Computed values

Q: What does SevenNet-0 (machine-learned potential) give for Ag2FeSnS4 (Fmm2)?
A: The volume is 23.1 Å³/atom.
When Ag2FeSnS4 (I-42m) is measured, the volume is 22.57 Å³/atom (diffraction).

Task: estimate the HSE06 result for MnAlB (Cmmm).
Answer: volume 10.8 Å³/atom

Q: What does MACE-MPA-0 (machine-learned potential) give for Zr3Ni4Si3Ge (Imm2) (-2% biaxial strain parallel to (001))?
A: The volume is 14.3 Å³/atom.

Task: estimate the r²SCAN+D3(BJ) result for HfTi2Se6 (P-31m) (P-31m order with 33% unlike pairs).
Answer: volume 22.9 Å³/atom

Task: estimate the PET-OMAD-S (machine-learned potential) result for Ti6AlInN2 (P4/mmm).
Answer: volume 13.9 Å³/atom

Q: What does PBEsol give for TlSbSeTe (R3m)?
A: The volume is 29.9 Å³/atom.

Task: estimate the MS0 result for KLiNb2O6 (Amm2).
Answer: volume 12.8 Å³/atom

Q: What does r²SCAN+D3(BJ) give for stibnite-type Bi2S3?
A: The volume is 25.0 Å³/atom.
Experimentally, it has a volume of 24.91 Å³/atom (diffraction).

Task: estimate the PBEsol result for Co3PtPd (R3m) (spin-paired calculation).
Answer: volume 12.1 Å³/atom

Task: estimate the SevenNet-0 (machine-learned potential) result for BaIrF6 (R-3m) ([11-20] axis strained uniaxially by -3%).
Answer: volume 15.6 Å³/atom
Experiment gives unstrained BaIrF6 (R-3) a volume of 14.38 Å³/atom (293 K, diffraction).

Q: What does HSE06 give for Cs2UO4 (Cmmm) ([100] axis strained uniaxially by +3%)?
A: The volume is 27.2 Å³/atom.

Task: estimate the EAM (force field) result for TiAu6Al6 (Immm) (remark: doubtful: it relaxed to a cell whose proportions differ from the given one's by over 8%).
Answer: volume 18.6 Å³/atom

Q: What does HISS give for Cu4Zn3 (Immm) (P = 2.5 GPa)?
A: The volume is 12.5 Å³/atom.

Task: estimate the HSE06 result for Sr2NiH4 (I4/mmm).
Answer: volume 14.4 Å³/atom

Q: What does LDA give for GaAlBSb3 (Cm)?
A: The volume is 24.1 Å³/atom.

Task: estimate the LDA result for SnGeSe2 (R-3m).
Answer: volume 24.0 Å³/atom

Q: What does PET-OMat-S (machine-learned potential) give for VFe2Al (P4/mmm)?
A: The volume is 11.7 Å³/atom.

Task: estimate the SevenNet-0 (machine-learned potential) result for CdSn3Se2Te2 (R3m).
Answer: volume 29.2 Å³/atom

Q: What does MACE-MPA-0 (machine-learned potential) give for AgZn2GaS4 (Ama2)?
A: The volume is 21.3 Å³/atom.

Task: estimate the r²SCAN result for Ru3RhCo3 (R3m) (remark: doubtful).
Answer: volume 12.7 Å³/atom

Task: estimate the PBEsol+D4 result for Cs2AuH5 (I4mm).
Answer: volume 21.4 Å³/atom

Task: estimate the PBEsol result for Ba4SiGe3N8 (P-4).
Answer: volume 15.2 Å³/atom

Q: What does SevenNet-l3i5 (machine-learned potential) give for YSi2 (P6/mmm) (-2% uniaxial strain along [0001])?
A: The volume is 19.1 Å³/atom.
Experimentally, unstrained YSi2 (P6/mmm) has a volume of 17.71 Å³/atom (diffraction).

Q: What does rev-vdW-DF2 give for BaSrZrTiO6 (F-43m) (+1.5% uniaxial strain along [001])?
A: The volume is 13.7 Å³/atom.